Simulation summary

MnFe₃P₄ in #25
functional: DFT (PBEsol)
density of states within about 0.2 eV of the Fermi energy: 0.819 states/eV per atom

L21 TaCo₂Al, (001)-plane biaxial strain: -0.5%
functional: MVS
density of states within about 0.2 eV of the Fermi energy: 0.206 states/eV per atom
average Fermi velocity: 4.491 10⁵ m/s
electron spin polarization in an energy window around E_F: 99.16 %
largest single-site spin moment (m_max): 1.178 μB
experiment: unstrained TaCo2Al (Fm-3m): ordered moment 0.75 μB (for Co)

La₂Cu₂AlGa₅ in #38, +2.4% uniaxial deformation along [001]
functional: HSE06 hybrid DFT
density of states within about 0.2 eV of the Fermi energy: 0.257 states/eV per atom
strain energy: 2.032 meV per atom
σ (uniaxial, tension positive): 1.403 GPa

Sr₆ZnGa in #65
functional: DFT (PBEsol)
density of states within about 0.2 eV of the Fermi energy: 0.797 states/eV per atom

MgAu2Ga in Fm-3m
functional: revTPSS
density of states within about 0.2 eV of the Fermi energy: 0.278 states/eV per atom

CaSiS₃ in #221
functional: r2SCAN+D3(BJ)-ATM
density of states within about 0.2 eV of the Fermi energy: 0.352 states/eV per atom

CoNi₃Cu₂ in #156, +1.2% uniaxial deformation along [112̄0]
functional: DFT (PBEsol)
density of states within about 0.2 eV of the Fermi energy: 0.984 states/eV per atom
electron spin polarization in an energy window around E_F: -62.36 %
largest single-site spin moment (m_max): 1.668 μB
strain energy: 1.176 meV per atom
σ (uniaxial, tension positive): 2.901 GPa

Pb₂RuTaO₆ in #123, under biaxial strain of +2% in the (110) plane, other dimensions fixed
functional: AM05
density of states within about 0.2 eV of the Fermi energy: 0.339 states/eV per atom
electron spin polarization in an energy window around E_F: -30.59 %
largest single-site spin moment (m_max): 0.640 μB